DFT results

In the lab, MgTe (P63mc) shows a volume of 32.42 Å³/atom (diffraction). rev-vdW-DF2 gives magnesium telluride (P-3m1, no. 164) a volume of 33.1 Å³/atom.

MACE-MPA-0 (machine-learned potential) predicts that CsAgS (P4/nmm, no. 129) has a volume of 29.5 Å³/atom.

r²SCAN predicts that Al8Ge (I4/mmm) has a volume of 16.1 Å³/atom.

HSE06 gives TaNbSiGe (Pmm2) a volume of 16.3 Å³/atom.